{"formula": "rhombohedral Zn2Hg2MgS5", "sg": "R3m", "xc": "AM05", "calculated Eg^dir [eV]": 0.720}
{"formula": "RbHgInBr6", "sg": "P312", "case": "on the lattice of CsHgInBr6", "xc": "HSE06 hybrid DFT", "remark": "doubtful: a control may not isolate what it is meant to, or may not be quite as described", "calculated Eg^dir [eV]": 3.301}
{"formula": "triclinic GaAl3O4", "sg": "P1", "case": "+2.4% strain along [001], no Poisson relaxation", "xc": "DFT (PBEsol)", "calculated Eg^dir [eV]": 2.239}
{"formula": "monoclinic LuY3Ba4O10", "sg": "Cm", "case": "-1% equibiaxial strain in (010)", "xc": "DFT-LDA", "calculated Eg^dir [eV]": 2.504}
{"formula": "Ga2SeS", "sg": "R3m", "case": "-0.5% uniaxial strain along [1-100]", "xc": "DFT-LDA", "calculated Eg^dir [eV]": 0.985}
{"formula": "tetragonal CsFrAt2", "sg": "P4/mmm", "case": "(001) biaxial strain, ε∥ = +1.6%, ε⊥ = 0", "xc": "HSE06 hybrid DFT", "calculated Eg^dir [eV]": 3.467}
{"formula": "rhombohedral MgTe", "sg": "R-3m", "case": "-3% strain along [11-20], no Poisson relaxation", "expt.": "unstrained MgTe (F-43m): band gap = 3.6 eV", "xc": "MVS", "calculated Eg^dir [eV]": 3.414}
{"formula": "tetragonal HfSn2O4", "sg": "P42/mbc", "xc": "HSE06 hybrid DFT", "calculated Eg^dir [eV]": 2.727}
{"formula": "rhombohedral AlGaB2N4", "sg": "R3m", "xc": "DD-r2SCANH", "calculated Eg^dir [eV]": 5.646}
{"formula": "Mg2CdZnO4", "sg": "P4mm", "case": "-1.5% biaxial strain in the (001) plane", "xc": "revTPSS", "calculated Eg^dir [eV]": 1.862}
{"formula": "KSeO2F", "sg": "P21/m", "case": "-0.8% uniaxial strain along [100]", "xc": "MN15", "calculated Eg^dir [eV]": 7.200}
{"formula": "rutile GeO2", "case": "+1.6% strain along [001], no Poisson relaxation", "expt.": "unstrained GeO2 (rutile, P42/mnm): band gap = 4.6 eV (single crystal, spectroscopic ellipsometry)", "xc": "rSCAN", "calculated Eg^dir [eV]": 1.977}
{"formula": "orthorhombic SnSi5", "sg": "Imm2", "case": "-3% uniaxial deformation along [001]", "xc": "HSE06 hybrid DFT", "calculated Eg^dir [eV]": 1.080}
{"formula": "BaTeF6", "sg": "Fm-3m", "xc": "BEEF-vdW", "calculated Eg^dir [eV]": 4.454}
{"formula": "rhombohedral Au3Na2KSbP", "sg": "R3m", "xc": "SOGGA11-X", "calculated Eg^dir [eV]": 2.421}
{"formula": "tetragonal AgScTe2", "sg": "P-421m", "xc": "DFT (PBEsol)", "calculated Eg^dir [eV]": 0.496}